Computed values

PET-OMAD-S (machine-learned potential) predicts that HfGe2TiO8 in Cmm2 (remark: without LO-TO splitting) has a top optical phonon of 798 cm-1.

B3LYP predicts that RuYNaH6 in F-43m ((111) in-plane biaxial strain of -2.4%, no out-of-plane cell relaxation) has a theoretical band gap of 4.43 eV.

PBEsol gives ScC3O6H3 in R3m (in the unit cell of YC3O6H3) (remark: without LO-TO splitting) a top optical phonon of 2932 cm-1.

r2SCAN+D3(BJ) gives La2O2BrI in P4mm a lowest optical phonon at the zone centre (negative if imaginary) of 74.03 cm⁻¹, a mean lattice thermal conductivity at 300 K of 4.960 W/(m K), a lattice thermal conductivity across the c axis at 300 K of 6.802 W/(m K), a lattice thermal conductivity along the c axis at 300 K of 1.276 W/(m K) and a mean lattice thermal conductivity at 300 K with a single isotope of each element of 4.981 W/(m K).

r2SCAN50 gives AlLiSe2 in P-4m2 a theoretical band gap of 5.98 eV. Experiment gives AlLiSe2 (Pna21) a band gap of 3.6 eV (powder, optical band gap).

HSE06 gives FeAlB2O6 in R-3 (remark: not the ground state) a density of 3.948 g/cm³, a mean distance to the nearest neighbour of 1.495 Å, a lattice constant a of 4.540 Å, a lattice constant c of 14.17 Å and a mean distance from the Al site to its 6 nearest neighbours of 1.919 Å.

mBEEF gives GeSiC2 in R3m (applied [1-100]–[0001] shear of +2.4%) an energy relative to the unstrained cell of 1.318 meV/atom and a shear stress of 2.724 GPa.

r2SCAN gives wurtzite CdS in P63mc (-1.5% uniaxial strain along [1-100]) a lattice constant a of 4.129 Å, a lattice constant c of 6.796 Å, a density of 4.729 g/cm³, a mean distance to the nearest neighbour of 2.541 Å, a shortest distance from S to its first shell of neighbours of 2.541 Å and a longest distance from S to its first shell of neighbours of 2.550 Å. Experiment gives unstrained CdS (P63mc) a = 4.135 Å (300 K). Experiment gives unstrained CdS (hexagonal, P63mc) a density of 4.82 g/cm³ (298 K).

MS1 gives W3HfSe7Te in P3m1 a density of states within about 0.4 eV of the Fermi level of 0.148 states/eV per atom.

HSE06+D3(BJ) gives AsFCl2 in Cm (at 4.5 GPa) a volume of 20.3 Å³/atom.

r2SCAN+D3(BJ) predicts that SrSb2O4 in C2/m has a hole mass (harmonic mean over directions) of 1.733 m_e.

LDA gives rhombohedral LaFeO3 in R-3c a net moment of 0.49 μB/atom. In experiments on LaFeO3 (orthorhombic perovskite, Pnma), the saturation moment per atom is 0.0088 μB (single crystal, in a saturating field, weak ferromagnetic moment of canted antiferromagnet).

AM05 gives B19 AuTi ((001) biaxial strain, ε = +1%) a density of states within about 0.2 eV of the Fermi level of 1.131 states/eV per atom, a mean Fermi velocity of 2.827 10⁵ m/s, a spin polarisation near the Fermi level of 10.88 %, a largest spin moment on one atom of 0.401 μB, an energy relative to the unstrained cell of 2.719 meV/atom and a mean in-plane stress, positive in tension of 2.390 GPa. Experimentally, unstrained AuTi (orthorhombic Pmma) has an ordered moment of 0.15 μB (for Ti, neutron diffraction).

PBE0 gives Cd4MgTeS4 in Imm2 a theoretical band gap of 2.40 eV.

PBEsol+DMFT predicts that RuLaSrBaO6 in R3 (under uniaxial strain of +3% in the [11-20] direction) (remark: not the ground state) has a largest lasting moment of a d shell in the paramagnet of 2.401 μB and a largest instantaneous moment of a d shell of 2.710 μB.

PBEsol predicts that Lu2SiSe in P4/mmm has a lowest optical phonon at the zone centre (negative if imaginary) of 72.48 cm⁻¹, a resistivity from phonons at 300 K (in the basal plane) of 17.33 μΩ cm, a resistivity from phonons at 300 K (along c) of 16.22 μΩ cm, an electron-phonon coupling constant λ of 0.155 and an electrons' mean free path at 300 K of 19.43 nm.

HSE06 predicts that AlTl2AgF6 in Fm-3m has an energy of formation of -2.49 eV/atom.

PET-OMat-S+D3(BJ) (machine-learned potential) predicts that ilmenite-type ZnTiO3 in R-3 (+1.5% uniaxial strain along [0001]) has a volume of 10.6 Å³/atom.

r2SCAN+D3(BJ)-ATM predicts that AgYSe2 in P-3m1 (remark: without LO-TO splitting) has a top optical phonon of 208 cm-1.

PET-MAD-S 1.6 (machine-learned potential) gives PdLa2Si3 in Pmm2 ((001) biaxial strain, ε = +3%) a volume of 22.9 Å³/atom.

PBEsol predicts that L21 Ru2TiGe (applied [110]–[001] shear of +5.4%) has a density of states within about 0.2 eV of the Fermi level of 0.051 states/eV per atom, an energy relative to the unstrained cell of 14.98 meV/atom and a shear stress of 6.546 GPa.

Stillinger-Weber (force field) gives Hg4Se3Te in Amm2 a volume of 29.5 Å³/atom.

r2SCAN-L gives InAu2Ag in P4/mmm a volume of 19.0 Å³/atom.

PET-OMAD-S (machine-learned potential) gives TaGaO4 in Cmmm a shear modulus (Hill average) of 98.68 GPa, a Young's modulus (Hill average) of 253.9 GPa, a Poisson's ratio (Hill average) of 0.287, a longitudinal speed of sound in a polycrystal of 6.427 km/s, a transverse speed of sound in a polycrystal of 3.515 km/s and an elastic Debye temperature of 526.2 K.